formula, space group, measured, method, calculated energy gap [eV]
Mg₃Cd₄Pb₅, P4/mmm, -, DFT-r2SCAN, 0.0
Pt₂SeBr₂, I4₁/amd, -, DFT-HSE06, 2.0
orthorhombic potassium magnesium chloride, -, -, DD-r2SCANH, 8.3
Cs₂Ga₂GeAs₄, Ibam, -, DD-RSH-CAM with spin-orbit coupling, 1.6
NaAsSe2, Cc, "NaAsSe2 (Pc): band gap = 1.75 eV (powder, optical absorption edge)", DFT-HSE06, 1.7
TaO₂F (tantalum dioxyfluoride), Pc, "TaO2F (Pm-3m): optical gap = 4.1 eV (powder, diffuse reflectance)", DFT-HSE06, 5.7
SrAu₃Ge, P4/nmm, -, DFT-r2SCAN, 0.0
LiYAs₂, P4/nmm, -, DFT-PBE, 0.0
AgAl₃S₅, P1, -, DD-r2SCANH with spin-orbit coupling, 4.5
CsSbO₂, C2/c, -, DFT-HSE06, 3.5
Hg3Te2At2, I212121, -, DFT-HSE06, 1.8
Bi₂ZnTiO₆ (bismuth zinc titanate), Cm, -, DFT-HSE06, 3.2